At the rigid-ion Morse (force field) level, rhombohedral ordered Mg0.5Zn0.5O (No. 160) ((0001) plane strained biaxially by +1%) (remark: without LO-TO splitting) shows an ω_max(Γ) of 639 cm-1.
According to PBE, ScGa2AlO6 (R3) (+3% biaxial strain in the (0001) plane) has an atomic volume of 10.6 Å³ per atom.
At the SevenNet-0 (machine-learned potential) level, cubic NaLaHfPbO6 (No. 216) shows a lowest Γ-point phonon frequency excluding acoustic modes (imaginary reported as negative) of -245.0 cm-1.
According to PBE+D3(BJ), TiVS4 (P-3m1) (-1.6% biaxial strain in the (0001) plane) has an atomic volume of 16.6 Å³ per atom.
In experiments on NiWO4 (P2/c), the ordered moment is 2.25 μB (single crystal, for Ni, single-crystal neutron diffraction). At the BLYP level, monoclinic NiWO4 (No. 13) (alternating spin-up and spin-down (100) planes) shows a highest spin moment of any atom of 1.485 μB.
At the revTPSS level, monoclinic Fe3Co2Pt (No. 10) ((001) plane strained biaxially by +1.5%) shows a density of electronic states g(E) within roughly 0.2 eV on either side of the Fermi level of 0.671 states/eV per atom, a spin polarization near the Fermi level of -51.65 % and a highest spin moment of any atom of 2.818 μB.
According to PBE, a sheet of ZnAl2S4 (remark: doubtful) has a work function Φ of 6.54 eV.
According to PET-OMAD-S (machine-learned potential), Ru2IrAg (Pmm2) (+1% biaxial strain in the (001) plane) has an atomic volume of 14.4 Å³ per atom.
Measurements on unstrained SiO2 (quartz, P3121) find a band gap of 9.0 eV (approximate). According to HSE06, quartz (SiO2) (No. 152) (-3% biaxial strain parallel to (0001), zero out-of-plane strain) has a calculated band gap of 7.87 eV.
According to PET-OMAD-S (machine-learned potential), CuAu-I ordered Ga0.5In0.5As has an atomic volume of 25.4 Å³ per atom.
At the SCAN level, a 2D sheet of NiBr2 shows an E_vac − E_CBM of 4.56 eV.
According to PBEsol, orthorhombic Ru5Co3Al8 (No. 47) has an a-axis lattice constant of 2.930 Å, a lattice parameter b of 5.853 Å, a lattice constant c of 11.69 Å, a theoretical density of 7.441 g/cm3 and a mean nearest-neighbour distance of 2.515 Å.
According to MACE-MPA-0 (machine-learned potential), rhombohedral ordered Hf0.2Zr0.8Se2 (No. 166) has a lowest Γ-point phonon frequency excluding acoustic modes (imaginary reported as negative) of 29.92 cm-1.
According to PBE+U, orthorhombic K2CuSb (No. 63) has a hole conductivity effective mass (directional harmonic mean) of 1.392 mₑ.
At the optB88-vdW level, trigonal HfSnS2Se2 (No. 156) shows an enthalpy of formation of -1.01 eV atom⁻¹.
Experiment gives PdSe2 (orthorhombic puckered pentagonal layered, Pbca) a highest zone-centre phonon of 271.5 cm⁻¹ (300 K, Raman). According to PET-OMAD-S (machine-learned potential), PdSe2 (Pa-3) (remark: without LO-TO splitting) has an ω_max(Γ) of 191 cm-1.
At the PET-OMat-S (machine-learned potential) level, tetragonal TaMoN2 (No. 123) shows a stiffness matrix element C44 of 40.87 GPa and a Poisson's ratio (Voigt–Reuss–Hill average) of 0.382.
At the PBE level, a 2D sheet of Zr3SSe5 shows an ionization potential (IP) of 5.68 eV.
According to PBEsol, cubic YAl3 (No. 221) (in the YPt3 lattice) has a stiffness matrix element C44 of 99.38 GPa, a Poisson's ratio (Voigt–Reuss–Hill average) of 0.208, a longitudinal sound speed in the polycrystalline material of 7.734 km/s, a transverse elastic wave velocity in the polycrystal of 4.698 km/s and a θD from elastic constants of 604.0 K.
According to PBE0@PBE, a 2D sheet of AlBAs2 has a calculated lowest direct band-gap energy E_dir of 2.856 eV.
At the r2SCAN+rVV10 level, hexagonal VPtSi (No. 189) (remark: not the ground state) shows a magnetic moment of 0.51 μB/atom.
According to SCAN, CaPbHfTiO6 (P-421m) (remark: doubtful) has a me* of 0.82 mₑ.
According to MACE-MPA-0 (machine-learned potential), orthorhombic BaPbTi2O6 (No. 25) ((100) plane strained biaxially by -1.5%) has an atomic volume of 13.8 Å³ per atom.
According to PBEsol, orthorhombic ZrTaC2 (No. 25) ((010) plane strained biaxially by +1%) has a density of electronic states g(E) within roughly 0.2 eV on either side of the Fermi level of 0.696 states/eV per atom and an average electron speed at the Fermi level of 3.094 10⁵ m/s.